Computed values

* BiZnBr in Cmcm, #63: SevenNet-l3i5+D3(BJ) (machine-learned potential) (remark: doubtful: it relaxed to a cell whose proportions differ from the given one's by over 8%; without LO-TO splitting) top zone-centre optical mode 201 1/cm
* Al2Na2S3Te in C2, #5: r2SCAN meta-GGA (remark: without LO-TO splitting) top zone-centre optical mode 442 1/cm
* W2V in C2/m, #12: SevenNet-0 (machine-learned potential) (remark: without LO-TO splitting) top zone-centre optical mode 214 1/cm
* Hg2SiGeP4 in I-4, #82: DFT-LDA (remark: without LO-TO splitting) top zone-centre optical mode 465 1/cm
* MgSe in Pmmn: DFT (PBEsol) (remark: without LO-TO splitting) top zone-centre optical mode 333 1/cm
* Ca2BaSeO6 in R-3, #148, +2% biaxial strain in (0001), no Poisson relaxation: HSE06 hybrid DFT (remark: without LO-TO splitting) top zone-centre optical mode 683 1/cm
* CdCu2SiS4 in Pmn21, #31, uniaxially strained by +1.5% along [010]: DFT (PBEsol) (remark: without LO-TO splitting) top zone-centre optical mode 508 1/cm
* w-BN in P63mc, +1.12% shear strain between [1-100] and [11-20]: MACE-MPA-0+D3(BJ) (machine-learned potential) (remark: without LO-TO splitting) top zone-centre optical mode 1096 1/cm; vs experiment: unstrained BN (hexagonal, AA' stacking, P63/mmc): highest zone-centre phonon = 1367 cm⁻¹ (infrared spectroscopy)
* IrCr3Zr2 in R-3m, #166, in the Zr2V3Ir lattice: DFT (PBEsol) (remark: without LO-TO splitting) top zone-centre optical mode 288 1/cm
* cubic BaFeO3 in Pm-3m, at 1.5 GPa: HSE06 hybrid DFT (remark: without LO-TO splitting) top zone-centre optical mode 455 1/cm
* CdHgZn2Te4 in P-4m2: HSE06 hybrid DFT (remark: without LO-TO splitting) top zone-centre optical mode 185 1/cm
* Al3CuZr3Si2 in P-62m, #189: DFT (PBEsol) (remark: without LO-TO splitting) top zone-centre optical mode 369 1/cm
* Cu2Mg2Ba in I4/mmm, #139, uniaxially strained by +1.5% along [001]: DFT (PBEsol) (remark: without LO-TO splitting) top zone-centre optical mode 252 1/cm
* InPtRhMn in F-43m, #216: HSE06 hybrid DFT (remark: without LO-TO splitting) top zone-centre optical mode 205 1/cm
* Ca3Sc4O9 in R-3: MACE-MPA-0 (machine-learned potential) (remark: without LO-TO splitting) top zone-centre optical mode 753 1/cm
* Pt3TeSSe4 in P3m1, #156, +2% biaxial strain in (0001), no Poisson relaxation: r2SCAN+D3(BJ) (remark: without LO-TO splitting) top zone-centre optical mode 288 1/cm
* CaO, +1.6% biaxial strain in (111), no Poisson relaxation: DFT-LDA (remark: without LO-TO splitting) top zone-centre optical mode 269 1/cm; vs experiment: unstrained CaO (Fm-3m): highest zone-centre phonon = 311 cm⁻¹
* InZr2N in P63/mmc, #194, uniaxially strained by -0.75% along [0001]: r2SCAN meta-GGA (remark: without LO-TO splitting) top zone-centre optical mode 505 1/cm
* Sn2BiNaO6 in R3, #146: HSE06 hybrid DFT (remark: without LO-TO splitting) top zone-centre optical mode 752 1/cm
* CdHgZn2S4 in P-42m: DFT (PBEsol) (remark: without LO-TO splitting) top zone-centre optical mode 303 1/cm
* Ni2TiSi in Fm-3m, #225: HSE06 hybrid DFT (remark: without LO-TO splitting) top zone-centre optical mode 311 1/cm
* Sc3Cu2Sn3 in P-62m: PET-OMat-S (machine-learned potential) (remark: without LO-TO splitting) top zone-centre optical mode 209 1/cm
* TaHfV2N4 in Pmm2: DFT (PBEsol) (remark: without LO-TO splitting) top zone-centre optical mode 718 1/cm
* Sc2AgAsSe2 in I-4m2, #119, in the AgGa2AsSe2 lattice: DFT (PBEsol) (remark: without LO-TO splitting) top zone-centre optical mode 329 1/cm